HfSe4Zr (space group I-4m2), uniaxial [001] strain of +3%, laterally clamped / PET-OMat-S+D3(BJ) (machine-learned potential) / energy relative to the unstrained cell: 2.917 meV/atom / uniaxial stress, positive in tension: 1.238 GPa
AgAl5 (space group C2/m) / RPBE / density of states within about 0.2 eV of the Fermi level: 0.342 states/eV per atom
B2Cl8Mg (space group P-3m1) / PBE+D3(BJ) (remark: doubtful) / hole mass (harmonic mean over directions): 2.961 m_e
Mo3S8W (space group Cm), uniaxially strained by +1.5% along [001] / r²SCAN+D3(BJ)-ATM / energy relative to the unstrained cell: 2.685 meV/atom / uniaxial stress, positive in tension: 3.140 GPa
SbB5N6 (space group P-6m2), on the lattice of AlB5N6 / PBE+D3(BJ) / mean distance to the nearest neighbour: 1.527 Å / mean distance from the Sb site to its 3 nearest neighbours: 1.527 Å
Ba2BiNbO6 (space group Pmm2) / PBE / hole mass (harmonic mean over directions): 0.923 m_e
Co2GeSiTi2 (space group P-6), uniaxially strained by -1.5% along [0001] / r2SCAN / mean transverse strain: 0.504 %
cubic perovskite BaGeO3, at 8 GPa / r2SCAN / lattice constant a: 3.865 Å / density: 7.422 g/cm³ / mean distance to the nearest neighbour: 2.092 Å / shortest distance from Ge to its first shell of neighbours: 1.932 Å / longest distance from Ge to its first shell of neighbours: 1.932 Å / change in volume: -4.228 % [experiment: BaGeO3 (hexagonal) at ambient pressure: density 4.73 g/cm³]
ClLi (space group P6_3mc), [0001], [11-20] shear strain component = +3% / PBEsol / static dielectric constant: 4.6 [experiment: unstrained ClLi (NaCl structure, Fm-3m): static permittivity 11.12 (75 K)]
Ge5Si3 (space group R3m), -1.5% biaxial strain in the (0001) plane / Tersoff (force field) / volume: 21.1 Å³/atom
Ca3Cl2Cu2O4 (space group I4/mmm) / PW91 / calculated band gap: 0.00 eV [experiment: band gap 1.4 eV (single crystal, 77 K, scanning tunnelling spectroscopy)]
O3ScTi (space group R-3c) / SevenNet-l3i5 (machine-learned potential) / lowest optical phonon at the zone centre (negative if imaginary): -228.4 cm⁻¹
wurtzite AlSb / PBE0@PBE / calculated band gap: 2.21 eV [experiment: AlSb (F-43m): band gap 1.62 eV (300 K)]
CaO4SrV (space group I4mm) / PBE / volume: 12.7 Å³/atom
CuI-V, uniaxially strained by -1% along [110] / PBE+D3(BJ) / mean transverse strain: 0.508 %
CoCuFePd (space group Pmmm) / LAK / magnetic moment: 1.34 μB/atom
AlBNP (space group P-6m2), uniaxially strained by +3% along [11-20] / PBEsol+D3(BJ) (remark: doubtful: the gap is so narrow that the bands may be crossed or inverted) / calculated smallest direct gap: 0.456 eV
Al2Cu (space group P-3m1), under biaxial strain of +3% in the (11-20) plane / EAM (force field) (remark: doubtful: it relaxed to a cell whose proportions differ from the given one's by over 8%; without LO-TO splitting) / highest zone-center phonon: 251 cm-1
BInP2 (space group P-4m2), (001) biaxial strain, ε_∥ = +3%, ε_⊥ = 0 / LDA / calculated smallest direct gap: 0.362 eV
Pt, (001) biaxial strain, ε_∥ = -1.5%, ε_⊥ = 0 / PBEsol / density of states within about 0.2 eV of the Fermi level: 1.803 states/eV per atom / mean Fermi velocity: 4.239 10⁵ m/s
HfO6Sr2Ti (space group P4/mmm) / r2SCAN (remark: doubtful) / hole mass (harmonic mean over directions): 1.244 m_e
Cs2FCl (space group R-3m), -1.2% biaxial strain in the (0001) plane / r2SCAN / strain normal to the (0001) plane: 1.290 %
Hf3S4Se2 (space group P3m1) / PBE+D3(BJ) / volume: 22.4 Å³/atom
Nb2SSe3 (space group P3m1) / GFN1-xTB (tight binding) / lowest optical phonon at the zone centre (negative if imaginary): -37.98 cm⁻¹
FeNiPdPt (space group P2/m), uniaxial [100] strain of +4.5%, laterally clamped / PBEsol / calculated band gap: 0.00 eV
lonsdaleite (C) / PBEsol / volume: 5.6 Å³/atom [experiment: volume 5.66 Å³/atom (diffraction)]
Br2PPb2Rb (space group P-6m2), under biaxial strain of +1% in the (0001) plane / r2SCAN (remark: without LO-TO splitting) / highest zone-center phonon: 213 cm-1
As6Ga8PSb (space group Pmm2), under biaxial strain of +1% in the (001) plane / PBEsol+D3(BJ) (remark: doubtful: the gap is so narrow that the bands may be inverted) / electron effective mass: 0.02 m_e
Pt2Pd4Ge2Si (space group Pm) / PBEsol / calculated band gap: 0.00 eV
MoSSe, 2D form / HSE06@PBE / calculated smallest direct gap: 2.025 eV
LiAgFeO2 (space group C2/c) / PBE+U / largest spin moment on one atom: 3.710 μB
SSe3W2, 2D form, biaxially strained in plane by +2% / PBE (remark: doubtful) / electron affinity: 4.09 eV